First-principles data

With PBE+D3(BJ), we obtain for Sn₂VSe₆ (space group P3̄m1, No. 164) (+2.25% shear, axes [11̄00] and [0001]) a density of states within about 0.2 eV of the Fermi energy of 0.365 states/eV per atom, a spin polarisation near the Fermi level of 69.03 %, a max. atomic spin moment ms of 1.451 Bohr magnetons, an E_strain of 0.425 meV atom⁻¹ and a shearing stress of 0.250 GPa.
With GGA-PBE, we obtain for Ga₅CoY (space group P4/mmm, No. 123) a lattice constant a of 4.228 Å, a length of lattice vector c of 6.834 Å, a density of 6.749 g/cc and a mean nearest-neighbour (NN) spacing of 2.623 Å. Measurements on it find a = 4.213, c = 6.793 Å (HoCoGa5-type tetragonal, single crystal, 296 K, single-crystal X-ray diffraction).
Calculations on ordered Mg₀.₅Zn₀.₅O (space group R3̄m, No. 166) ((0001)-plane biaxial strain: +0.75%) with GGA-PBEsol yield a calculated Eg^dir of 2.131 eV. Experiment gives Mg0.5Zn0.5O (alloy, P63mc) a band gap of 4.5 eV (film).
Calculations on Ge7Si3 (space group R3m) (+0.8% biaxial strain in the (10-10) plane) with GFN1-xTB (tight binding) (remark: doubtful: the gap is so narrow that the bands may be inverted) yield an electron band mass of 0.38 m_0.
With GGA-PBEsol, we obtain for Zn₂SrSb₂ (space group P3̄m1, No. 164) (at 4 gigapascals) a volume strain εV of -6.854 %.
Calculations on LaNaS₂ (space group R3̄m, No. 166) (at 4.5 gigapascals) with MS2 yield a calculated VBM–CBM gap of 2.58 eV.
With rev-vdW-DF2, we obtain for Sn₂SbS₂Br₃ (space group Cmc2₁, No. 36) a formation energy per atom of -0.71 eV/atom.
Calculations on AlP (space group R-3m) with GGA-PBE (remark: doubtful) yield a direction-averaged optical dielectric constant of 11.58. Experiment gives AlP (sphalerite, F-43m) an electronic permittivity of 7.5 (derived from refractive index measurements).
With GGA-PBEsol, we obtain for NiFe₃ (space group Fm3̄m, No. 225) a lattice constant a of 5.620 Å, a density of 8.463 g/cc, a mean nearest-neighbour (NN) spacing of 2.434 Å, a minimum first-shell coordination distance d_min of Ni of 2.434 Å and a distance from nickel to the furthest atom in its first coordination sphere of 2.434 Å.
With GGA-PBEsol, we obtain for TiO2(B) (space group C2/m) (+2.4% biaxial strain in the (010) plane) an E_strain of 12.67 meV atom⁻¹ and a ⟨σ∥⟩ (tension positive) of 7.050 GPa.
With GGA-PBE, we obtain for ordered SnS₁.₅Se₀.₅ (space group Ima2, No. 46) ((001)-plane biaxial strain: -1%) a lattice constant a of 7.530 Å, a unit-cell edge length b of 10.53 Å, a length of lattice vector c of 7.517 Å, a density of 4.596 g/cc, a mean nearest-neighbour (NN) spacing of 2.615 Å and a minimum first-shell coordination distance d_min of Sn of 2.595 Å.
Calculations on ordered Sn₀.₅Ge₀.₂₅Si₀.₂₅ (space group Pmm2, No. 25) ((001)-plane biaxial strain: +1%) with r2SCAN+D3(BJ) yield a density of states within about 0.2 eV of the Fermi energy of 0.034 states/eV per atom, an E_strain of 1.691 meV atom⁻¹ and a ⟨σ∥⟩ (tension positive) of 0.983 GPa.
With PBE+D3(BJ), we obtain for Sn₂GeO₂ (space group I4̄m2, No. 119) a density of 5.778 g/cc, a mean nearest-neighbour (NN) spacing of 2.187 Å, a lattice constant a of 3.718 Å, a length of lattice vector c of 14.22 Å and an average of the 4 shortest interatomic distances from the Ge site of 2.710 Å.
With GGA-PBE, we obtain for MgCd2SSe2 (space group Imm2) a calculated VBM–CBM gap of 1.20 eV.
Calculations on BeAu2 (space group I4/mmm) with CHGNet 0.3.0 (machine-learned potential) (remark: doubtful: it relaxed to a cell whose proportions differ from the given one's by over 8%) yield a lowest q = 0 optical phonon frequency ν_opt (minus sign if imaginary) of 40.16 cm⁻¹.
Calculations on Sc₂YN₃ (space group P3̄m1, No. 164) with PET-MAD-S 1.6+D3(BJ) (machine-learned potential) yield a lowest q = 0 optical phonon frequency ν_opt (minus sign if imaginary) of 152.5 cm⁻¹.
Calculations on L21 GaMnNi₂ with GGA-PBE yield a magnetization M of 1.04 Bohr magnetons per atom. In the lab, it shows a saturation moment per atom of 1.05 μB.
With GW (G0W0 from PBEsol), we obtain for O3-ScNaO₂ (space group R3̄m, No. 166) ((0001)-plane biaxial strain: +1.5%) a calculated Eg^dir of 6.790 eV.
Calculations on KGeI₃ (space group Pm3̄m, No. 221) with PET-OMat-S (machine-learned potential) (remark: without LO-TO splitting) yield a maximum zone-center phonon frequency (no LO-TO splitting) of 62 cm⁻¹.
With MACE-MPA-0 (machine-learned potential), we obtain for Co₂GeSi₂ (space group I4/mmm, No. 139) a lowest q = 0 optical phonon frequency ν_opt (minus sign if imaginary) of -123.1 cm⁻¹.
Calculations on SnWTe₄ (space group Pmn2₁, No. 31) with rev-vdW-DF2 yield a mean atomic volume of 29.5 Å³ per atom.
Calculations on TiSe₂ (space group Pca2₁, No. 29) (at 2 gigapascals) with HSEsol yield a calculated Eg^dir of 0.913 eV. When TiSe2 (P-3c1) is measured, the band gap is 0.09 eV (film, 3 layers, 10 K, ARPES).
Calculations on Ta3VO10 (space group Pm) with SevenNet-l3i5 (machine-learned potential) (remark: without LO-TO splitting) yield a maximum zone-center phonon frequency (no LO-TO splitting) of 993 cm⁻¹.
Calculations on ordered Sc₀.₆In₀.₂Al₀.₂N (space group Cm, No. 8) ((100)-plane biaxial strain: +3.6%) with r2SCAN meta-GGA yield a lattice constant a of 10.55 Å, a unit-cell edge length b of 3.269 Å, a length of lattice vector c of 7.978 Å, a density of 4.917 g/cc, a mean nearest-neighbour (NN) spacing of 2.156 Å and a minimum first-shell coordination distance d_min of N of 2.118 Å.